DFT results

HSE run on ScTaO4 (space group C2/c, no. 15), under biaxial strain of -2.4% in the (001) plane finished: calculated band gap = 5.4 eV
mTASK run on ordered In0.5Al0.5Te (space group Cc, no. 9) finished: calculated band gap = 0.9 eV
r²SCAN run on Al7P2As3N2 (space group R3m, no. 160) finished: calculated band gap = 0.0 eV
HSE run on K2LiBi (space group Cmcm, no. 63) finished: calculated band gap = 0.8 eV
GGA-PBEsol run on CsKZrF6 (space group P312, no. 149), under biaxial strain of -4.5% in the (10-10) plane finished: calculated band gap = 7.0 eV
HSE run on wurtzite InN (space group P63mc), -1.5% uniaxial strain along [1-100] finished: calculated band gap = 0.7 eV; vs experiment: unstrained InN (P63mc): band gap 0.7 eV (photoluminescence)
GGA-PBEsol run on LiTiPdGa (space group F-43m, no. 216) finished: calculated band gap = 0.9 eV
GGA-PBEsol run on LaInGa (space group P3m1, no. 156) finished: calculated band gap = 0.0 eV
TASK run on Rb2HfBr6 (space group I4/m, no. 87) finished: calculated band gap = 4.4 eV
HISS run on V6Mo3Al2Zn (space group Immm) finished: calculated band gap = 0.0 eV
HSE run on LiZnP (space group F-43m, no. 216), under biaxial strain of -1% in the (111) plane finished: calculated band gap = 1.9 eV; vs experiment: unstrained LiZnP (F-43m): band gap 2.04 eV (optical measurement at room temperature)
GGA-PBEsol run on GePdNi2Si2 (space group P4mm), on the lattice of PtPdNi2Si2 finished: calculated band gap = 0.0 eV
GGA-PBEsol run on HfSnO4 (space group Cmmm, no. 65), under biaxial strain of -0.75% in the (100) plane finished: calculated band gap = 2.4 eV
HSE run on V3Au2 (space group I4/mmm, no. 139) finished: calculated band gap = 0.0 eV
GGA-PBEsol run on IrAl3 (space group Pm-3n, no. 223) finished: calculated band gap = 0.0 eV
PBEsol+DMFT run on RhBr3 (space group C2/m, no. 12), 4 GPa finished: calculated band gap = 1.5 eV
MS-B86bl run on Zr2TiS3Se3 (space group R3, no. 146) finished: calculated band gap = 0.5 eV
HSE run on MgSc2Ir (space group P4/mmm, no. 123) finished: calculated band gap = 0.0 eV
HSE run on ordered Al0.5Ga0.5N (space group P3m1, no. 156), periodic 1/1 multilayer finished: calculated band gap = 4.2 eV
HSE run on TiRuCoGa (space group F-43m), at 2 GPa (remark: doubtful) finished: calculated band gap = 0.5 eV
r²SCAN run on ordered MgS0.5Se0.5 (space group R-3m, no. 166), 5 GPa finished: calculated band gap = 2.7 eV
HSE run on BaPbMo2O6 (space group Fm-3m) finished: calculated band gap = 0.0 eV
LDA run on TiTe2 (space group R3m) finished: calculated band gap = 0.0 eV; vs experiment: TiTe2 (P-3m1): band gap 0 eV (metallic, no gap)
HSE run on WO3 (space group P-421m, no. 113), under biaxial strain of -0.75% in the (001) plane finished: calculated band gap = 2.3 eV; vs experiment: unstrained WO3 (P21/c): band gap 2.72 eV